Calculated properties

Compound & Space group & Functional & Remark & Result & expt. \\
\hline
Tl$_{3}$NdTm$_{2}$Se$_{6}$ & C2/m & HSE & 4f levels left out & theoretical least direct gap 2.03 eV; theoretical band gap with spin-orbit coupling 1.63 eV; theoretical least direct gap with spin-orbit coupling 1.86 eV & - \\
P$_{4}$O$_{7}$ & P2$_{1}$/c & r2SCAN+rVV10 & - & distance to the next valence band 0.03 eV & - \\
CuSc$_{2}$SbO$_{6}$ & R3 & r2SCAN shifted to the HSE06 gap & - & refractive index at 589 nm (across c) 2.14; refractive index at 589 nm (along c) 2.07 & - \\
Tl$_{2}$Np$_{2}$PuS$_{6}$ & C2/m & r2SCAN+rVV10 & - & formation energy -1.58 eV/atom & - \\
Ba$_{4}$MnPa$_{3}$O$_{12}$ & Im-3m & r²SCAN & - & absorption of a small sphere in water (400 to 700 nm) 0.88 μm²/μm³; absorption of a small sphere in water (700 to 1350 nm) 0.25 μm²/μm³ & - \\
α-CoV$_{2}$O$_{6}$ & C2/m & HSE & - & sizes of the largest moments within atomic spheres (Co) 2.59 μB & ordered moment 4.77 μB (for Co, including a large orbital part, at 4 K, by neutron diffraction, on a powder) \\
Sr$_{2}$Fe$_{4}$CP$_{3}$ & Amm2 & r²SCAN & - & formation energy -0.55 eV/atom & - \\
ZrZnIn$_{2}$ & P4/mmm & r²SCAN & - & states at the Fermi level per eV per atom of its element (Zr 4d) 0.59; states at the Fermi level per eV per atom of its element (Zn 3d) 0.007; states at the Fermi level per eV per atom of its element (In 5s) 0.017; states at the Fermi level per eV per atom of its element (In 5p) 0.13 & - \\
Sr$_{4}$N$_{2}$BrCl & R-3m & r2SCAN shifted to the HSE06 gap & - & refractive index at long wavelengths 2.07; electronic permittivity 4.30; refractive index at 589 nm 2.18; birefringence at long wavelengths 0.015; birefringence at 589 nm 0.014; Abbe number 12 & - \\
InGa$_{7}$O$_{12}$ & P-1 & r²SCAN & - & elastic constant (C24) 27.3 GPa; elastic constant (C25) 2.6 GPa; elastic constant (C26) 12.3 GPa; elastic constant (C34) 3.5 GPa; elastic constant (C35) -8.8 GPa; elastic constant (C36) -14.3 GPa & - \\
La$_{6}$Au$_{2}$CN & P2$_{1}$/c & r²SCAN & - & states at the Fermi level per eV per atom of its element (La 5d) 0.88; states at the Fermi level per eV per atom of its element (La 4f) 0.066; states at the Fermi level per eV per atom of its element (Au 5d) 0.076; states at the Fermi level per eV per atom of its element (C 2p) 0.17; states at the Fermi level per eV per atom of its element (N 2p) 0.066 & - \\
RbNa2AcCl6 & R3 & r2SCAN+rVV10 & - & electron mass (in the ab plane) 0.48 m_e; electron mass (along c) 0.46 m_e & - \\
HfTi$_{2}$Pd & P4mm & r²SCAN & - & interband ε2 (0.5 eV) 74; interband ε2 (0.75 eV) 58; interband ε2 (1 eV) 41; interband ε2 (1.25 eV) 43; interband ε2 (1.5 eV) 39; interband ε2 (2 eV) 18 & - \\
La$_{9}$Ga$_{4}$ & I4/m & r²SCAN & - & interband ε2 (3 eV) 11; interband ε2 (5 eV) 5.1 & - \\
YMg$_{16}$Al$_{12}$ & I-43m & r²SCAN & - & absorption of a small sphere in water (400 to 700 nm) 6.5 μm²/μm³; absorption of a small sphere in water (700 to 1350 nm) 2.0 μm²/μm³ & - \\
KCuCoBr$_{5}$ & C2/c & r2SCAN+U+rVV10 & - & mean electron effective mass 7.50 m_e & - \\
Cu$_{2}$Ge$_{2}$AsP$_{3}$ & C2 & r²SCAN & - & elastic constant (C11) 132 GPa; elastic constant (C12) 76.6 GPa; elastic constant (C13) 60.6 GPa; elastic constant (C22) 98.2 GPa; elastic constant (C23) 78.2 GPa; elastic constant (C33) 133 GPa & - \\
Sc$_{2}$PtAu$_{6}$ & C2/m & r²SCAN & - & volume 17.7 Å³/atom & - \\
Fe$_{2}$Se$_{3}$ & C2/m & r²SCAN & - & net magnetic moment 0.00 μB/atom & - \\
ZrPdPt4 & C2/m & r²SCAN & - & colour CIELAB (L*) 80; colour CIELAB (a*) 2; colour CIELAB (b*) 5; colour CIELAB (C*) 5 & - \\
Sc$_{4}$CoCu$_{2}$Zn & R-3m & r²SCAN & - & resistivity times mean free path along worst axis 14.6 ×10⁻¹⁶ Ω m²; spin polarisation of current 37 % & - \\
La$_{5}$Ni$_{2}$Cu & I4/mcm & r²SCAN & - & nearest neighbours (Ni–Ni) 2.66 Å; nearest neighbours (La–Ni) 2.92 Å; nearest neighbours (La–Cu) 3.27 Å & - \\
PtSeCl & P4$_{2}$/mmc & HSE & - & theoretical band gap 0.00 eV & - \\
Sr2PtCu2 & Immm & r²SCAN & - & resistivity times mean free path along worst axis 29.1 ×10⁻¹⁶ Ω m² & - \\
EuMn$_{2}$O$_{8}$ & P-3m1 & r2SCAN+rVV10 & - & field gradient Vzz (Mn) 0.96 ×10²¹ V/m²; field gradient's asymmetry (Mn) 0.00; quadrupole coupling size (Mn) 7.63 MHz; highest NQR line (Mn) 2.29 MHz & - \\
MgMn$_{3}$Pt$_{12}$ & P4/mmm & r²SCAN & - & nearest neighbours (Mn–Pt) 2.76 Å; nearest neighbours (Pt–Pt) 2.76 Å; nearest neighbours (Mg–Pt) 2.77 Å & - \\
Ca$_{2}$PtGe$_{2}$Si & Fmmm & r²SCAN & - & interband ε2 (0.5 eV) 37; interband ε2 (0.75 eV) 30; interband ε2 (1 eV) 17; interband ε2 (1.25 eV) 8.6; interband ε2 (1.5 eV) 7.9; interband ε2 (2 eV) 12 & - \\
Nb$_{6}$CS$_{2}$ & P2$_{1}$/c & r²SCAN & - & plasma frequency 2.48 eV; rms Fermi velocity 2.83 ×10⁵ m/s; resistivity times mean free path 24.3 ×10⁻¹⁶ Ω m²; lowest plasma frequency 2.20 eV; highest plasma frequency 2.72 eV; resistivity times mean free path along best axis 20.6 ×10⁻¹⁶ Ω m² & - \\
C$_{22}$H$_{17}$As & P2$_{1}$ & r2SCAN+rVV10 & - & volume 9.7 Å³/atom & - \\
NaCePu$_{2}$Se$_{4}$ & P2/m & r2SCAN+rVV10 & - & plasma frequency 0.86 eV; rms Fermi velocity 1.30 ×10⁵ m/s; resistivity times mean free path 91.6 ×10⁻¹⁶ Ω m²; lowest plasma frequency 0.24 eV; highest plasma frequency 1.41 eV; resistivity times mean free path along best axis 34.3 ×10⁻¹⁶ Ω m² & - \\
CuGa & Pnma & r²SCAN & - & electrons per atom (filled shells, Cu 3d) 9.7; band centre from the Fermi level (filled shells, Cu 3d) -3.59 eV; electrons per atom (filled shells, Ga 4s) 1.2; band centre from the Fermi level (filled shells, Ga 4s) -6.40 eV; electrons per atom (filled shells, Ga 4p) 2.3; band centre from the Fermi level (filled shells, Ga 4p) -4.04 eV & - \\
RhGeS & P2$_{1}$ & r2SCAN shifted to the HSE06 gap & - & refractive index at 589 nm (at 23° from c) 4.36; refractive index at 589 nm (along b) 4.81; refractive index at 589 nm (at 47° from a) 5.00 & - \\